Simulation summary

With DFT (LDA), we obtain for monoclinic ordered Si<sub>0.5</sub>Ge<sub>2.5</sub>N<sub>4</sub> (Pm) (-1.5% [010] uniaxial strain) (remark: doubtful) a hole eff. mass (directional harmonic avg.) of 3.522 mₑ.

Calculations on hexagonal-diamond Ge (-1% [11-20] uniaxial strain) with DFT-PBEsol (remark: without LO-TO splitting) yield an ω<sub>max</sub>(Γ) of 293 cm⁻¹. In the lab, unstrained Ge (4-layer polytype, P63/mmc) shows a highest zone-centre phonon of 299 cm⁻¹ (powder, Raman).

With DFT-r2SCAN, we obtain for trigonal HfN<sub>3</sub>Nb<sub>2</sub> (P-3m1) a cell volume per atom of 11.0 A^3/atom.

Calculations on trigonal ordered Ge<sub>0.5</sub>Si<sub>0.5</sub>O<sub>2</sub> (P-3m1) with DFT-PBEsol (remark: doubtful) yield a hole eff. mass (directional harmonic avg.) of 1.926 mₑ.